First-principles data

crystal	space group	case	expt.	theory	remark	result
MgSiPAs	I212121	-	-	DFT (r2SCAN)	-	polycrystalline shear wave velocity 3.442 km/s; θ_D^el 407.9 K
CuAgCdSnSSe3	P1	-	-	r2SCAN50	-	volume 25.1 Å^3/atom
GaAl5SbAs5	P3m1	-4.5% biaxial strain in the (0001) plane, other dimensions held	-	DFT (r2SCAN)	without LO-TO splitting	ω_max(Γ) 429 cm-1
Zr4SnPN2	P-6m2	-	-	DFT (r2SCAN)	-	heat of formation -1.44 eV per atom
RbBaP	P63/mmc	-	-	PBEsol+SOC	-	calculated energy band gap 0.67 eV
Hf2CN	Pmmn	-	-	PET-MAD-S 1.6 (machine-learned potential)	-	volume 12.1 Å^3/atom
In3Al2GaP5Bi	Cm	-	-	MS-PBEl	doubtful: it includes the strain energy of another functional's geometry	mixing enthalpy with respect to Cm In3Al3P5Bi and Cm In3Ga3P5Bi 1.631 meV atom⁻¹
ordered Sn0.125Si0.875	P3m1	+2.4% biaxial strain in the (0001) plane	-	DFT (r2SCAN)	-	lattice constant a 4.020 Å; unit-cell parameter c 12.96 Å; theoretical density 2.888 g cm⁻³; average nearest-neighbor distance ⟨d_NN⟩ 2.402 Å; shortest bond length from Sn to its first coordination sphere 2.527 Å; maximum first-shell Sn–neighbour separation r_max 2.607 Å
Mg7Sn	P-6m2	-	-	DFT (PBEsol)	-	ρ(300 K) 13.9 μΩ-cm
Au4Te2SeS	Cm	-	-	DFT (PBEsol)	-	near-Fermi-level density of states (DOS, window half-width ≈ 0.4 eV) 0.307 states/eV per atom; shear modulus (VRH average) 10.38 GPa; VRH Young's modulus 29.07 GPa; highest Gamma-point phonon wavenumber of the calculated cell 257.9 cm-1; mixing enthalpy with respect to Cmc21 Au2TeS and Cmc21 Au2TeSe 3.996 meV atom⁻¹; VRH Poisson's ratio 0.401
BaSrMo2O8	Pm	+1.6% biaxial strain in the (100) plane, other dimensions held	unstrained BaSrMo2O8 (alloy, I41/a): highest zone-centre phonon = 892 cm⁻¹ (FT-Raman)	DFT (r2SCAN)	without LO-TO splitting	ω_max(Γ) 918 cm-1
TlHgRhI6	P312	-	-	r2SCAN+D3(BJ)-ATM+SOC	-	volume 38.5 Å^3/atom
Ti5NbC3N3	P3m1	-	-	DFT (PBEsol)	-	C33 530.6 GPa; C44 216.0 GPa; VRH Poisson's ratio 0.215; polycrystalline P-wave velocity 9.840 km/s; polycrystalline shear wave velocity 5.926 km/s; θ_D^el 911.8 K
Ti2NbAl5	Pmm2	-	-	hybrid DFT (HSE06)	-	volume 15.9 Å^3/atom
In2BN2P	Imm2	-	-	PET-OMat-S (machine-learned potential)	without LO-TO splitting	ω_max(Γ) 873 cm-1
CaMgAsI	R-3m	on the lattice of CaMgSbI	-	PET-OMat-S+D3(BJ) (machine-learned potential)	-	softest optical mode frequency at q = 0 (negative if unstable) 34.43 cm-1
Ti2Pt2NiCuAl2	P-4m2	at 10 GPa	-	PET-OMat-S (machine-learned potential)	-	volume 13.6 Å^3/atom
Sc2RuAgC	P4/mmm	-	-	SevenNet-0 (machine-learned potential)	-	softest optical mode frequency at q = 0 (negative if unstable) -105.9 cm-1
PdSi2	Pnnm	-	-	DFT (PBEsol)	-	softest optical mode frequency at q = 0 (negative if unstable) 58.88 cm-1
CeIrCoO6	P312	-	-	DFT (r2SCAN)	-	total magnetic moment per atom 0.22 Bohr magnetons per atom
SrPd2Pt2Ag	Imm2	-	-	DFT (r2SCAN)	-	softest optical mode frequency at q = 0 (negative if unstable) 55.36 cm-1
Be2Mg2SeTe3	R3m	-	-	MS1	-	heat of formation -0.76 eV per atom
ordered HgS0.5Se0.5	P-4m2	-	-	DFT (PBEsol)	-	heat of formation -0.20 eV per atom
Sr2AlTaO6	I4/m	-	-	hybrid DFT (HSE06)	-	average electron effective mass 0.78 m₀